First-principles data

ThMn5 (space group Amm2) / DFT-r2SCAN / volume: 18.1 Å³ per atom
Mn3GeN (space group I4/mcm) / DFT-r2SCAN / density: 6.66 g/cm³ / energy above competing phases: 9 meV/atom / cohesive energy: 4.06 eV/atom / states at Fermi level: 0.39 per eV per atom
Sc5Si3 (space group P63/mcm) / DFT-r2SCAN / formation energy: -0.81 eV per atom; vs experiment: formation enthalpy = -719.1 kJ/mol (solute-solvent drop calorimetry at 1473 K)
SmPtIn (space group P-62m) / DFT-PBE / formation energy: -0.97 eV per atom
Mg(OH)2·H2O (space group P21) / r2SCAN+rVV10 / formation energy: -1.56 eV per atom
NaEuPO4 (space group C2/m) / DFT-r2SCAN (remark: the magnetic order is undecided) / largest atomic moment: 6.73 μB / magnetisation: 0.88 T / lead of parallel spins over the best other order: 0.0 meV per magnetic atom
Gd4MnFeCl2 (space group P3m1) / DFT-PBE / formation energy: -0.78 eV per atom
CoNiGe (space group P63/mmc) / DFT-r2SCAN / density: 9.15 g/cm³ / energy above competing phases: 108 meV/atom / cohesive energy: 4.49 eV/atom / states at Fermi level: 0.60 per eV per atom
CsNaS (space group P4/nmm) / DD-r2SCANH with spin-orbit coupling / theoretical band gap: 4.69 eV
UBe2C2 (space group P-3m1) / DFT-r2SCAN / magnetic moment: 0.00 μB per atom
Lu2WO6 (space group Aea2) / DFT-HSE06 / theoretical least direct gap: 4.11 eV / density: 9.14 g/cm³ / energy above competing phases: 56 meV/atom
K4ZnTe3O12 (space group R-3m) / DFT-r2SCAN / theoretical band gap: 1.75 eV
Ga2Te3 (space group Cc) / DFT-HSE06 / theoretical least direct gap: 1.58 eV
AuCrS2 (space group R-3m) / DFT-PBE / magnetic moment: 0.00 μB per atom
PHF2 (space group Cmc21) / r2SCAN+rVV10 / theoretical least direct gap: 4.12 eV
SrHf2O4F2 (space group Immm) / r2SCAN+rVV10 / density: 8.24 g/cm³ / cohesive energy: 6.95 eV/atom
Li4Ni2Ga2Ge (space group P3m1) / DFT-r2SCAN / magnetic moment: 0.00 μB per atom
Sc3HfGeSi7 (space group Pmm2) / DFT-r2SCAN / volume: 16.8 Å³ per atom
Li2CrN2 (space group P-4m2) / DFT-r2SCAN / magnetic moment: 0.40 μB per atom
RbFe2Te3 (space group Cmcm) / r2SCAN+rVV10 / density: 5.12 g/cm³ / energy above competing phases: -22 meV/atom / cohesive energy: 3.51 eV/atom
Sr2NiTeO6 (space group Fm-3m) / DFT-r2SCAN / magnetic moment: 0.00 μB per atom
CoWN2 (space group P63mc), nonmagnetic calculation / DFT-r2SCAN / volume: 9.8 Å³ per atom
Si2O(SO4)3 (space group P63/m) / DFT-r2SCAN / formation energy: -1.74 eV per atom
Cs3NaPb8O18 (space group R-3m) / r2SCAN+rVV10 / bulk modulus: 43 GPa
SmRhSn (space group P-62m) / DFT-r2SCAN / density: 9.50 g/cm³ / energy above competing phases: -76 meV/atom / states at Fermi level: 0.83 per eV per atom
OsCl4 (space group Cmmm) / r2SCAN+rVV10 / largest atomic moment: 1.05 μB / magnetisation: 0.00 T / lead of parallel spins over the best other order: -13 meV per magnetic atom
KMnTe2 (space group I-4m2) / DFT-r2SCAN / density: 4.31 g/cm³ / energy above competing phases: 127 meV/atom / cohesive energy: 2.90 eV/atom / states at Fermi level: 0.38 per eV per atom
Mn2Pt3(CN)6 (space group P-31m) / DFT-r2SCAN / formation energy: 0.05 eV per atom
BaSc2S4 (space group Cmcm) / r2SCAN+rVV10 / magnetic moment: 0.00 μB per atom
Hg2InGa3Te8 (space group P-4) / a learned potential, harmonic, on a structure that the potential relaxed and DFT didn't / lowest optical phonon at Γ (negative if imaginary) by a learned potential: 31 cm⁻¹ / highest phonon at Γ without the LO shift by a learned potential: 227 cm⁻¹ / lowest phonon among the waves that double the cell (negative if imaginary) by a learned potential: 24 cm⁻¹ / most imaginary phonon (negative, or 0 if there is none) by a learned potential: 0 cm⁻¹ / top of the phonon spectrum by a learned potential: 227 cm⁻¹ / mean phonon frequency by a learned potential: 115 cm⁻¹
(Se6)(NH3)2 (space group P-1) / r2SCAN+D4 / magnetic moment: 0.00 μB per atom
BaCrI4 (space group I4/mcm) / DFT-PBE / formation energy: -1.00 eV per atom